Simulation summary

Compound	Symmetry	Case	Functional	Remark	Result	experiment
cubic F6HgRb2	Fm-3m	+0.8% strain applied along the [001] axis	DFT-r2SCAN	-	energy relative to the unstrained cell -0.029 meV/atom; uniaxial stress, positive in tension -0.034 GPa	-
CdSiO3	P21/c	+2% uniaxial strain along [010]	DFT-HSE06	-	computed band gap 4.40 eV	unstrained CdSiO3 (P21/c): band gap 5.1 eV (powder, 10 K, synchrotron UV-VUV luminescence excitation edge)
tetragonal Cl5Cs2Ni	P4/mmm	-	r2SCAN+rVV10	-	net moment 0.00 μB per atom	-
monoclinic ordered Sn0.25Ge0.75S0.5Te0.25Se0.25	Cm	P = 0.5 GPa	MACE-MPA-0 (machine-learned potential)	-	volume 24.4 Å³ per atom	-
monoclinic AgNiRu6	P2/m	-	DFT-PBEsol	without LO-TO splitting	top optical phonon 249 cm⁻¹	-
rhombohedral Co6NbNi3Ti2	R3m	-	SevenNet-l3i5 (machine-learned potential)	-	lowest optical phonon at the zone centre (negative if imaginary) 68.24 cm⁻¹	-
orthorhombic ordered Ge0.25Si0.75	Pmmn	-	MACE-MPA-0 (machine-learned potential)	-	energy of formation 0.01 eV per atom	-
tetragonal Nb3Pd4	I4/mmm	-	BLYP	-	density of states within about 0.2 eV of the Fermi level 0.927 states/eV per atom	-
tetragonal ClFeO3Sr2	P4/nmm	at the lattice parameters of Ca2FeO3Cl	r2SCAN+D3(BJ)	-	mean distance to the nearest neighbour 2.195 Å; mean distance from the Sr site to its first shell of neighbours 2.458 Å	-
orthorhombic Cl2OZn2	Fddd	+1% strain applied along the [001] axis	DFT-HSE06	-	volume 17.4 Å³ per atom	-
tetragonal Cl	I4/mmm	-	r2SCAN+rVV10	-	density 2.658 g/cm³; mean distance to the nearest neighbour 2.596 Å; lattice constant a 2.596 Å; lattice constant c 6.571 Å; mean distance from the Cl site to its 4 nearest neighbours 2.596 Å	Cl2 (solid, Cmce): density 2030 kg/m³ (solid at low temperature)
C2H10N2S5	P21212	-	HSE06+D3(BJ)	-	mean electron mass 1.22 electron masses	-
orthorhombic CoIr2W	Cmcm	-	DFT-r2SCAN	-	volume 13.6 Å³ per atom	-
monoclinic Ga2O7Si2	C2/m	-3.6% strain applied along the [001] axis	DFT-PBEsol	-	mean electron mass 0.38 electron masses	-
MgSnSi2O6	R-3	-	rev-vdW-DF2	-	energy of formation -2.48 eV per atom	-
monoclinic Br2Cl2In2Pb	C2/m	biaxially strained by +2.4% in the (001) plane	rVV10	-	energy relative to the unstrained cell 1.460 meV/atom; mean in-plane stress, positive in tension 0.255 GPa	-
K3Tl3H4F2	C2	on the lattice of Cs3K3H4F2	r2SCAN+D3(BJ)-ATM+SOC	-	computed band gap 0.73 eV	-
monoclinic Bi3Cd4O14Sb	C2/m	-	SevenNet-l3i5 (machine-learned potential)	-	energy of formation -0.99 eV per atom	-
monoclinic Ag6AlCu3In2	C2/m	-	DFT-PBEsol	-	density of states within about 0.4 eV of the Fermi level 0.294 states/eV per atom	-
CsTlCd2Sb2	P-3m1	-	MACE-MPA-0 (machine-learned potential)	-	energy of formation -0.22 eV per atom	-
tetragonal Pb	I4/mmm	-	PET-MAD-S 1.6 (machine-learned potential)	-	elastic constant C11 40.16 GPa; elastic constant C12 48.45 GPa; elastic constant C13 39.57 GPa; elastic constant C33 56.24 GPa; elastic constant C44 9.40 GPa	-
orthorhombic O2Si	Ama2	P = 12 GPa	MACE-MPA-0 (machine-learned potential)	-	volume 12.0 Å³ per atom	O2Si (P3221) at ambient pressure: volume 12.56 Å³/atom (298 K, diffraction)
tetragonal Hf2Mn	I4/mmm	at the lattice parameters of Ta2Mn	DFT-HSE06	-	bulk modulus 213 GPa	-
cubic O3SrTl	Pm-3m	-	DFT-PBEsol	-	energy of formation -1.31 eV per atom	-